First-principles data

trigonal Ba5TaSb3O15 (P3m1) by PBEsol => average volume per atom 14 A^3/atom
MgBi2O6 (P42/mnm), +3% uniaxial strain along [110] by TM => average volume per atom 13 A^3/atom
Sn3STe2 (C2/m), on the lattice of Ge3STe2 by HSE06 => theoretical VBM–CBM gap 0.0 eV
rhombohedral Ag3Mn3VS8 (R-3m), lattice fixed to that of Ag3Mn3VSe8 by HSE06 => maximum spin magnetic moment on a single atom 4.184 μB
CaSF (C2/m) by HSEsol+SOC => K0 53 GPa
trigonal CoCu3Al6 (P3m1) by r²SCAN => N(E) within ~0.2 eV of EF 0.172 states/eV per atom, arithmetic mean of the Voigt and Reuss shear moduli 90.54 GPa, E_Hill 219.5 GPa, elastic stiffness c11 241.9 GPa, elastic stiffness c12 81.44 GPa, elastic stiffness c13 48.49 GPa
Zr2FePd (P4/mmm), spins parallel by WC => theoretical VBM–CBM gap 0.0 eV
Hg2Al3GaTe8 (C2) by r²SCAN => enthalpy of formation -0.4 eV atom⁻¹
tetragonal Ti2TaW5 (P4_2/mmc) by EAM (force field) (remark: without LO-TO splitting) => highest-frequency Γ mode without LO–TO splitting 288 cm-1
Cs2TiF2I4 (C2/m) by r²SCAN => average volume per atom 40 A^3/atom
tetragonal Mg2Sc2Li (I4/mmm), +1% (100) biaxial strain by WC => theoretical VBM–CBM gap 0.0 eV
monoclinic Fe4B3 (C2/c), shear strain of +4.5% between the [001] and [010] directions by r2SCAN+rVV10 => N(E) within ~0.4 eV of EF 0.474 states/eV per atom, spin polarisation in the vicinity of the Fermi level -28.50 %, maximum spin magnetic moment on a single atom 2.239 μB
CrCo4 (I4/m) by PBEsol+DMFT => largest screened d-shell local moment in the paramagnetic phase 0.395 μB, max. instantaneous d moment 2.087 μB, quasiparticle mass enhancement factor m*/mb 1.685
hexagonal PuIn2 (P6/mmm) by r²SCAN (remark: not the ground state; doubtful: it relaxed to a cell whose proportions differ from the given one's by over 8%) => enthalpy of formation -0.4 eV atom⁻¹
tetragonal LaFeNb2O7Br (P4/mmm) by PBEsol+SOC => N(E) within ~0.4 eV of EF 0.255 states/eV per atom, maximum spin magnetic moment on a single atom 3.555 μB, max. abs. orbital moment on a single atom 0.131 μB
hexagonal Ti2GaN (P6_3/mmc), +0.75% uniaxial deformation along [0001] by r²SCAN => N(E) within ~0.2 eV of EF 0.400 states/eV per atom, E_strain 0.572 meV/atom, uniaxial stress (tension positive) 1.891 GPa
hexagonal SrSnO3 (strontium stannate) (P6_3mc), pressure: 15 GPa by HSEsol => average volume per atom 13 A^3/atom; vs experiment: SrSnO3 (Pnma) at ambient pressure: volume = 13.13 Å³/atom (diffraction)
A15 Nb3In, -1% (001) biaxial strain by r²SCAN => theoretical VBM–CBM gap 0.0 eV; vs experiment: unstrained Nb3In (Pm-3n): band gap = 0 eV (a metal, no gap)
orthorhombic WIr2Co (Amm2) by LDA (remark: doubtful: it includes the strain energy of another functional's geometry) => enthalpy of formation -0.3 eV atom⁻¹
tetragonal Ga2AsBi (I-42d) by optPBE-vdW (remark: without LO-TO splitting) => highest-frequency Γ mode without LO–TO splitting 228 cm-1
rhombohedral Cd5Hg3Se6Te2 (R3m), -1.5% uniaxial deformation along [1-100] by r²SCAN => E_strain 0.789 meV/atom, uniaxial stress (tension positive) -0.570 GPa
orthorhombic Pd3Se2 (Cmcm), lattice fixed to that of Ni3Se2 by PBEsol+DMFT => largest screened d-shell local moment in the paramagnetic phase 0.030 μB, max. instantaneous d moment 0.792 μB, quasiparticle mass enhancement factor m*/mb 1.042
monoclinic Cs4PtO4 (C2/m), -1.5% (001) biaxial strain by SevenNet-0 (machine-learned potential) => E_strain 1.996 meV/atom, mean in-plane stress σ∥ (positive = tensile) -0.834 GPa
γ-indium monoselenide (R3m) by r2SCAN+SOC (remark: doubtful: it includes the strain energy of another functional's geometry) => enthalpy of formation -0.7 eV atom⁻¹; vs experiment: formation enthalpy = -118 kJ/mol (at 298 K)
rhombohedral GaS (gallium(II) sulfide) (R-3m), under uniaxial strain of +2.4% in the [11-20] direction, other dimensions fixed by B3PW91 => theoretical direct band gap 2.672 eV; vs experiment: GaS (3-layer polytype, R-3m): band gap = 2.55 eV (film, room-temperature photoluminescence)
trigonal Ta2MoIr8Ni (P3m1) by SOGGA (remark: doubtful: it includes the strain energy of another functional's geometry) => enthalpy of formation -0.1 eV atom⁻¹
CdGa2O4 (P-42m) by HSE06 => elastic stiffness c33 163.5 GPa, elastic stiffness c44 35.81 GPa, Poisson's ratio νH in the Hill approximation 0.346
monoclinic CoNi2Rh3Al6 (Pm) by r2SCAN+rVV10 => N(E) within ~0.4 eV of EF 0.359 states/eV per atom, spin polarisation in the vicinity of the Fermi level 10.01 %, maximum spin magnetic moment on a single atom 1.068 μB
orthorhombic SnIn2GeP4 (Fmm2) by PBEsol => N(E) within ~0.2 eV of EF 0.114 states/eV per atom
monoclinic Cu2CdSiSe3Te (Cm) by PBEsol => average volume per atom 23 A^3/atom
tetragonal Sc2TiNbGe2 (P-4m2), +3% (001) biaxial strain by PET-OMAD-S (machine-learned potential) => E_strain 18.54 meV/atom, mean in-plane stress σ∥ (positive = tensile) 5.218 GPa
orthorhombic TaPtGe (Pnma) by PET-OMat-S (machine-learned potential) => K0 188 GPa